DFT results

ordered In0.25Ga0.75Se (P2/m) by r²SCAN+D3(BJ) -> CBM effective mass 0.14 mₑ
FeSi2 (P4/mmm), (110) surface, 5.7 Å film by r2SCAN -> DOS within ~0.2 eV of E_F 0.728 states/eV per atom
Al2O3 (Pbcn), Mo substituting for Al, 12.5% Mo by DD-r²SCANH (remark: doubtful: differences from other cells or methods may come from unequal k-meshes, smearings or other settings) -> largest atomic spin magnetic moment 1.900 μB
Ti3MoAl2 (P-3m1), (10-10) facet, 7.7-Å-thick slab by HSE06 -> vacuum work function 4.00 eV
YCoAl2 (Cmcm), (001) surface, 7.0 Å film by PBEsol -> DOS within ~0.2 eV of E_F 0.546 states/eV per atom
ScZn2 (P6/mmm) by PBEsol -> θ_D from elastic constants 404.0 K
β-lutetium disilicate, Cd_{Lu}, 1/6 substitution by HSE06 -> calculated largest gap near E_F 5.583 eV, calculated highest occupied to lowest unoccupied eigenvalue gap 0.220 eV, total spin moment m_s of the cell 1 μB, largest atomic spin magnetic moment 0.265 μB [observed: undoped Lu2Si2O7 (C2/m): optical gap = 7.15 eV (10 K, exciton peak in synchrotron VUV luminescence excitation)]
Ca2PbBr6, neutral Br vacancy (next to 1 Ca and 2 Pb) in a sheet, 27-atom cell by GAM (remark: doubtful) -> ionization potential 4.74 eV
MgLaIrGe2, (100) surface slab, approximately 12 Å thick, with Sc on the outermost La sites by r2SCAN -> DOS within ~0.2 eV of E_F 0.455 states/eV per atom
Ca2Ni2Ge (C2/c) by HSE06 -> DOS within ~0.2 eV of E_F 0.388 states/eV per atom
Cu2Al5 (R-3m), Sn_{Al} (next to 12 Al), 1/35 substitution by r²SCAN+rVV10 -> substitutional energy 1.12 eV
KRhTe2 (P-3m1) by HSE06 -> calculated direct band gap 1.495 eV, harmonic mean of the directional hole effective masses 0.487 mₑ
Sc6IrAs2 (P-62m), (10-10) facet, 6.3-Å-thick slab by r2SCAN -> average distance from each atom to its closest neighbor 2.674 Å, distance between the top and bottom atomic planes of the slab 4.752 Å, minimum atomic pair distance r_min 2.658 Å
ordered Sn0.5Ge0.25Si0.25 (P-6m2), Li_{i}^0, supercell size: 32 atoms by r2SCAN -> DOS within ~0.4 eV of E_F 0.196 states/eV per atom
AgAuS2 (P21/c), v_{Ag}^0, supercell size: 32 atoms by PBEsol -> calculated highest occupied to lowest unoccupied eigenvalue gap 0.000 eV
HfTa2MoC3 (R3m), (11-20) surface, 6.2 Å film by SevenNet-l3i5 (machine-learned potential) -> E_surf 2.64 J/m2